Q: What does HSE12s give for the (101) surface of Ta3B2 [P4/mbm] (8.7 Å film)?
A: The computed band gap is 0.00 eV.

Q: What does r²SCAN give for the (0 1 0) facet of orthorhombic EuH$_{2}$ [Pnma, orthorhombic] (slab thickness = 5.4 Å)?
A: The computed band gap is 0.35 eV.
When bulk EuH2 (Pnma) is measured, the band gap is 1.85 eV (optical absorption).

Q: What does HISS give for monoclinic Zr$_{2}$MnIn$_{2}$S$_{6}$ [C2/m, monoclinic] (remark: not the ground state)?
A: The computed band gap is 1.40 eV.

Q: What does HISS give for the (11-20) surface of TiIr2RhAl4 [R-3m] (8.5 Å film) (remark: not the ground state)?
A: The computed band gap is 0.00 eV.

Task: estimate the HISS+SOC result for the (010) surface of Li2Ba2ZrS5 [C2/m] (6.0 Å film).
Answer: computed band gap 1.69 eV

Q: What does HSE12 give for trigonal Pb$_{2}$MgSe$_{3}$ [P$\bar{3}$m1, trigonal]?
A: The computed band gap is 0.80 eV.

Q: What does DFT-LDA give for orthorhombic Al$_{5}$AsSe$_{4}$ [Immm, orthorhombic]?
A: The computed band gap is 0.00 eV.

Task: estimate the HSEsol result for hexagonal FeTaGe [P6$_{3}$mc, hexagonal].
Answer: computed band gap 0.00 eV

Q: What does CAM-B3LYP give for monoclinic InAl$_{3}$Cu$_{2}$Au$_{2}$Te$_{8}$ [C2, monoclinic]?
A: The computed band gap is 3.84 eV.

Task: estimate the BLYP result for IrCo4Ag3 [P3m1].
Answer: computed band gap 0.00 eV

Task: estimate the TASK result for rhombohedral AlBAs$_{2}$ [R3m, rhombohedral].
Answer: computed band gap 1.19 eV

Task: estimate the HISS result for the (10$\bar{1}$0) facet of hexagonal Cu$_{4}$Ti$_{3}$Si$_{2}$ [P$\bar{6}$2m, hexagonal] (slab thickness = 15.7 Å).
Answer: computed band gap 0.00 eV

Task: estimate the HSE03+SOC result for the (1 1 0) facet of tetragonal ZnPdBaSb$_{2}$ [P4/nmm, tetragonal] (slab thickness = 7.1 Å).
Answer: computed band gap 0.00 eV

Task: estimate the HSE result for the (001) surface of YMoN3 [C2/c] (11.5 Å film).
Answer: computed band gap 2.44 eV

Q: What does HSE give for the (10$\bar{1}$0) facet of rhombohedral Y$_{3}$MgN [R$\bar{3}$c, rhombohedral] (slab thickness = 5.9 Å)?
A: The computed band gap is 0.00 eV.

Q: What does HSE give for the (1 0 0) facet of tetragonal Ca$_{4}$Sb$_{2}$N [I4/mmm, tetragonal] (slab thickness = 11.8 Å)?
A: The computed band gap is 0.00 eV.

Task: estimate the HSE result for orthorhombic RbIF [Fmmm, orthorhombic].
Answer: computed band gap 2.59 eV

Task: estimate the r²SCAN result for LaHfRh2 [P4/mmm].
Answer: computed band gap 0.00 eV

Task: estimate the HISS result for tetragonal AgCl [P4$_{2}$/mnm, tetragonal].
Answer: computed band gap 3.25 eV
Measurements on AgCl (Fm-3m) find a band gap of 3.0 eV.

Q: What does DFT-LDA give for orthorhombic Y$_{2}$S$_{2}$Se [Immm, orthorhombic]?
A: The computed band gap is 1.51 eV.

Q: What does HSE give for a (10-11) film of Sr4In2Ga (about 14 Å thick (on the ordered crystal's own axes), with Ca for the outermost Sr)?
A: The computed band gap is 0.00 eV.

Task: estimate the GGA-PBEsol result for the (1 1 0) facet of tetragonal GaRu$_{4}$Ti$_{5}$ [P4/mmm, tetragonal] (slab thickness = 8.7 Å).
Answer: computed band gap 0.00 eV

Q: What does r²SCAN give for Ta2WPt [Ama2]?
A: The computed band gap is 0.00 eV.

Q: What does HSEsol give for the (101) surface of NbAu4 [I4/mmm] (8.6 Å film)?
A: The computed band gap is 0.00 eV.

Q: What does HSE06+D3 give for a sheet of InS [R-3m] (2 layers)?
A: The computed band gap is 2.23 eV.
In experiments on bulk InS (orthorhombic, Pnnm), the band gap is 2.11 eV (single crystal, 10 K, optical absorption).

Q: What does mBEEF give for rhombohedral Mo$_{3}$N$_{2}$ [R$\bar{3}$m, rhombohedral]?
A: The computed band gap is 0.00 eV.

Task: estimate the HSE result for the (100) surface of ZrSi2 [Cmcm] (9.2 Å film).
Answer: computed band gap 0.00 eV
Experimentally, bulk ZrSi2 (Cmcm) has a band gap of 0 eV (metallic, no gap).

Task: estimate the r2SCAN+rVV10 result for tetragonal SnTaTi$_{2}$ [P4/mmm, tetragonal].
Answer: computed band gap 0.00 eV

Q: What does BLYP give for Au5Ag2 [C2/c]?
A: The computed band gap is 0.00 eV.

Task: estimate the HSE12s result for the (010) surface of CuSnSbSe3 [P21/m] (6.0 Å film).
Answer: computed band gap 1.20 eV

Task: estimate the GGA-PBEsol result for orthorhombic GaFe$_{8}$ [Immm, orthorhombic].
Answer: computed band gap 0.00 eV

Task: estimate the HISS result for the (0 1 0) facet of monoclinic Ge$_{3}$Se$_{2}$Te [P2$_{1}$/m, monoclinic] (slab thickness = 4.0 Å).
Answer: computed band gap 2.11 eV